TiCaO<sub>2</sub>S in P4/mmm, no. 123 / DFT-r2SCAN / electron effective mass: 0.48 mₑ
B2AsSb in P3m1, -2.4% biaxial strain in the (0001) plane / PW91 / strain-induced change in total energy: 17.71 meV per atom / half-trace of the in-plane stress tensor (compression negative): -7.486 GPa
PbHfPBr, isolated sheet / DFT-r2SCAN / WF: 4.09 eV
beta-antimony(III) telluride / PBE+D3(BJ) / V/N: 30.8 Å³ per atom [observed: Sb2Te3 (R-3m): volume 31.97 Å³/atom (302 K, diffraction)]